Computed values

Compound  Space group  Case  Functional  Remark  Result  measured
rhombohedral PbCrF6  #166  -  SOGGA11  doubtful: it relaxed to a cell whose proportions differ from the given one's by over 8%  volume 18.2 A^3/atom  -
orthorhombic ordered Ba0.25Ca0.75O  #65  -  MACE-MPA-0 (machine-learned potential)  -  enthalpy of formation -2.86 eV atom⁻¹  -
rhombohedral ordered PtGeTe0.25S0.75  #146  -  DFT (PBEsol)  -  calculated E_gap 0.54 eV  -
orthorhombic In2Ga3P3Se3  #25  -  r2SCAN meta-GGA  -  volume 24.3 A^3/atom  -
4H-SiC  #186  -3.6% biaxial strain in (0001), no Poisson relaxation  HSE06 hybrid DFT  -  calculated E_g^dir 4.323 eV  unstrained SiC (3C, F-43m): smallest direct gap 6.0 eV (298 K)
monoclinic K4SnPbSe2Te2  #6  -  PBEsol+D3(BJ)  doubtful: it includes the strain energy of another functional's geometry  enthalpy of formation -0.77 eV atom⁻¹  -
bismuthinite (Bi2S3)  Pnma  -  HSE06+D3  -  volume 25.1 A^3/atom  volume 25.35 Å³/atom (diffraction)
orthorhombic ZrV2C2  #71  -  r2SCAN meta-GGA  -  N(E) within ~0.2 eV of E_F 0.365 states/eV per atom  -
cubic Au3VSe4  #215  -  SCAN  -  calculated E_g^dir 0.969 eV  -
tetragonal TiIrRhAl6  #99  -  SCAN  -  N(E) within ~0.2 eV of E_F 0.531 states/eV per atom  -
trigonal ZrTaN2  #164  -  DFT-LDA  -  volume 11.1 A^3/atom  -
rhombohedral Pb3Hg2SeTe4  #166  -  DFT (PBEsol)  -  enthalpy of formation -0.25 eV atom⁻¹  -
trigonal MgZn5O6  #156  -  r2SCAN meta-GGA  -  min. optical phonon freq. at Γ (imag. as negative) 53.46 cm⁻¹; average lattice thermal conductivity at 300 K 32.85 W/m-K; κ_L perpendicular to c at 300 K 37.90 W/m-K; average lattice thermal conductivity of the isotopically pure crystal at 300 K 35.77 W/m-K  -
tetragonal ZrCuAl2  #123  -  HSE06 hybrid DFT  -  elastic constant C13 71.61 GPa; elastic constant C33 193.2 GPa; elastic constant C44 93.96 GPa; polycrystalline Poisson's ratio ν (Hill average) 0.225; polycrystalline P-wave velocity 6.383 km/s; transverse elastic wave velocity in the polycrystal 3.801 km/s  -
rhombohedral BaGa2PbO6  #148  -  HSE06+BSE  -  E_b (lowest direct exciton) 0.572 eV; spectral position of the lowest-energy bright exciton 3.371 eV; n_BSE(589 nm) 1.992  -
tetragonal Fe3GaAl2  #123  -2.4% biaxial strain parallel to (001)  DFT-LDA  -  calculated E_gap 0.00 eV  -